First-principles data

DFT-PBEsol predicts that FeCoP [Pnma] has a magnetic moment per atom of 0.7 Bohr magnetons per atom. DFT-PBE predicts that Co [Fm$\bar{3}$m] has a magnetic moment per atom of 1.7 Bohr magnetons per atom. As measured, it has a saturation moment per atom of 1.74 μB (fcc, saturation magnetization). hybrid DFT (HSE06) predicts that Li$_{6}$MnCl$_{8}$ [Fm$\bar{3}$m] has a magnetic moment per atom of 0.3 Bohr magnetons per atom. DFT-PBE gives Mn$_{3}$As$_{2}$ [C2/m] a magnetic moment per atom of 1.2 Bohr magnetons per atom. As measured, Mn3As2 (C2/m) has a net moment of 0.198 μB/atom (in a field of 10 kOe, at a low temperature, by magnetometry, on a powder). DFT-PBE gives the (111) surface of L12 MnNi$_{3}$ (6.1 Å thick) a magnetic moment per atom of 1.3 Bohr magnetons per atom. DFT-PBE gives GdYAl$_{2}$O$_{6}$ [R32] a magnetic moment per atom of 0.7 Bohr magnetons per atom. DFT (r2SCAN) gives ordered Hf$_{0.5}$Ti$_{0.5}$Ta$_{0.5}$Nb$_{0.5}$O$_{4}$ [Cmm2] a magnetic moment per atom of 0.2 Bohr magnetons per atom. DFT (r2SCAN) gives the (11-20) surface of NaCoOTe [R3m] (6.5 Å film) (remark: doubtful: the cells may differ in a second way, such as a distortion that only some of them made, so their differences needn't come from the stated change) a magnetic moment per atom of 0.7 Bohr magnetons per atom. DFT (LDA) predicts that PdCo$_{6}$AgIn$_{4}$ [Pmm2] has a magnetic moment per atom of 0.6 Bohr magnetons per atom. DFT (r2SCAN) gives CuInF$_{4}$ [Cmmm] a magnetic moment per atom of 0.0 Bohr magnetons per atom. DFT-PBE gives the (11$\bar{2}$0) surface of MnB$_{2}$ [P6/mmm] (4.5 Å thick) (remark: not the ground state) a magnetic moment per atom of 0.7 Bohr magnetons per atom. PW91+U gives La$_{3}$GdPt$_{4}$Bi$_{4}$ [P$\bar{4}$3m] a magnetic moment per atom of 0.6 Bohr magnetons per atom. DFT-PBEsol predicts that the (001) surface of AgPdMn$_{2}$As$_{2}$ [P$\bar{4}$m2] (6.5 Å thick) (remark: not the ground state) has a magnetic moment per atom of 1.5 Bohr magnetons per atom. DFT-PBE gives the (10$\bar{1}$0) surface of CoAl [R$\bar{3}$m] (4.6 Å thick) a magnetic moment per atom of 0.4 Bohr magnetons per atom. DFT-PBE predicts that the (0001) surface of Mn3Sn [P63/mmc] (4.3 Å film) has a magnetic moment per atom of 2.5 Bohr magnetons per atom. DFT-PBEsol predicts that CoCu [P4/mmm] has a magnetic moment per atom of 0.8 Bohr magnetons per atom.